Simulation summary

r²SCAN gives NiAu2Ga2 in P3m1, no. 156 an electronic DOS in a window of about ±0.4 eV centered on the Fermi energy of 0.395 states/eV per atom. HISS gives a (110) slab of NH4At in P-43m, no. 215 (15.4 Å thick) an E_vac − E_VBM of 5.70 eV. HSE06 predicts that a neutral Cu-on-Pd antisite (site 6 of 7) in Pd14CuBi in Amm2 (32-atom cell, from the pure elements) (remark: doubtful: it includes the strain energy of another functional's geometry) has an E_form of -0.01 eV. r²SCAN gives a (11-20) slab of Ru2Co3Ni in P3m1, no. 156 (5.2 Å thick) a net spin moment of 1.15 Bohr magnetons per atom. PBEsol gives Nb5Mn4Ru in P4/mmm, no. 123 a V/N of 14.2 Å^3/atom. MS2 gives GaAl2N2P in P3m1, no. 156 an electronic DOS in a window of about ±0.4 eV centered on the Fermi energy of 0.042 states/eV per atom. HSE06 predicts that a P-for-S substitution (P_S) (site 3 of 4) in Cd4Zn3S4Se3 in R3m, no. 160 (substituted fraction x = 1/12) (remark: doubtful) has a calculated largest Eg near the Fermi energy of 1.703 eV, a cell spin magnetic moment of 0.000 μB and a maximum local spin moment of 0.000 μB. r²SCAN gives InAl5PAs5 in Cm, no. 8 an average distance from Al to its 4 nearest neighbors of 2.454 Å. r²SCAN gives a (100) slab of LiCaBi in Pnma, no. 62 (11.5 Å thick) (remark: doubtful: the cell's symmetry or starting geometry may have kept it from a lower structure) an electron affinity χ of 2.71 eV. SOGGA predicts that MnCo3B2 in Fmm2 has an electronic DOS in a window of about ±0.4 eV centered on the Fermi energy of 0.868 states/eV per atom, a degree of spin polarisation around EF of -21.27 % and a maximum local spin moment of 2.236 μB. HSE06 predicts that SrAg2SiTe4 in I222 has a calculated electronic gap between occupied and empty levels of 0.154 eV. r2SCAN+D3(BJ)-ATM gives neutral antisite Se on the P sublattice (Se_P) in Zn4P6N12Se in I-43m, no. 217 (46-atom supercell) a cell spin magnetic moment of 1 μB and a maximum local spin moment of 0.145 μB. mTASK gives a (100) slab of RbAuS2 in P4/mbm, no. 127 (15.3 Å thick) an electron affinity χ of 3.81 eV. r²SCAN gives an O-for-N substitution (O_N) (site 2 of 4) in HfTi7N8 in C2/m, no. 12 (with 12.5% oxygen) a cell length a of 19.86 Å, a lattice parameter b of 3.030 Å, a unit-cell edge length c of 5.255 Å, a doped-site bond distance d_avg, averaged over the 6 nearest neighbours of 2.233 Å and a volumetric strain based on volume per atom of 0.374 %. r2SCAN+D3(BJ)-ATM+SOC gives HgZn2STe2 in P3m1, no. 156 a calculated electronic gap between occupied and empty levels of 0.000 eV. HISS gives the (10-11) surface of BaMg2P2O8 in P-3 (12.0 Å film) an electron affinity χ of 1.35 eV. SevenNet-l3i5 (machine-learned potential) predicts that W substituting for Mn in rock-salt MnN in Fm-3m (1 in 16) (remark: not the ground state) has a substitutional energy of -0.19 eV. BEEF-vdW gives Nb4SnC2S in P-6m2 an electronic DOS in a window of about ±0.4 eV centered on the Fermi energy of 0.473 states/eV per atom. optPBE-vdW gives a W-for-Ge substitution (W_Ge) in orthorhombic germanium monosulfide in Pnma, no. 62 (substituted fraction x = 1/16) (remark: doubtful: the moment doesn't fit the electron count, so bands are partly filled on this k-mesh) a cell spin magnetic moment of 2.667 μB and a maximum local spin moment of 1.739 μB. PET-MAD-S 1.6 (machine-learned potential) gives a (010) slab of Pt3S2Se2Te2 in C2/m, no. 12 (7.7 Å thick) a surface energy of 0.95 J/m2. DD-RSH-CAM predicts that neutral interstitial Te (Te_i) in Cd6Se5Te in Pmm2, no. 25 (24-atom supercell) has a calculated largest Eg near the Fermi energy of 1.281 eV and a calculated electronic gap between occupied and empty levels of 1.281 eV. r2SCAN-L predicts that a Nb-for-Ta substitution (Nb_Ta) in Ta3Cu in Pm-3n, no. 223 (substituted fraction x = 1/24) (remark: doubtful: it includes the strain energy of another functional's geometry) has a substitutional energy of -0.10 eV. PBEsol gives the (100) surface of Nb3Al2 in P4/mbm (17.4 Å film) a surface energy of 2.62 J/m2. HSE06 predicts that a (001) slab of tantalum dioxide (TaO2) in P2_1/c, no. 14 (5.1 Å thick) has a calculated band-gap energy of 1.56 eV. Measurements on TaO2 (P42/mnm) find a band gap of 0.3 eV (film, spectroscopic ellipsometry). PBEsol gives a Zn-for-Al substitution (Zn_Al) (site 1 of 2) in aluminum titanate (Al2TiO5) in Cmc2_1, no. 36 (substituted fraction x = 1/12) a substitutional energy of 6.03 eV. rev-vdW-DF2 gives Nb3Ni5Sb5 in C2, no. 5 a calculated largest Eg near the Fermi energy of 0.415 eV and a calculated electronic gap between occupied and empty levels of 0.415 eV. r²SCAN predicts that a Si-for-Ga substitution (Si_Ga) in Mg4Au3Ga in P4/mmm, no. 123 (substituted fraction x = 1/4) has an electronic DOS in a window of about ±0.4 eV centered on the Fermi energy of 0.293 states/eV per atom. PBEsol gives the (10-10) surface of TiNb2Mo4Al in R-3m (5.2 Å film) a work function of 4.00 eV. PET-OMAD-S (machine-learned potential) gives neutral antisite Al on the Ga sublattice (Al_Ga) (next to 4 N) in Ga2Al4N5As in Cm, no. 8 (pure-element reservoirs, 24-atom supercell) an E_form of -1.60 eV. PET-MAD-S 1.6 (machine-learned potential) gives a (001) slab of PbSnSe2 in P4/nmm, no. 129 (12.1 Å thick) a surface energy of 0.17 J/m2. r²SCAN predicts that Pd substituting for Ru in Ca2RuIr3Si4 in P-4m2 (1 in 4) has an electronic DOS in a window of about ±0.4 eV centered on the Fermi energy of 0.431 states/eV per atom. r²SCAN gives Ba2Cu3AgO4 in C2/m, no. 12 a density of 6.217 g cm⁻³, a mean NN distance of 2.003 Å, a cell length a of 11.59 Å, a lattice parameter b of 5.677 Å, a unit-cell edge length c of 5.860 Å and a conventional unit cell angle β of 118.0 deg.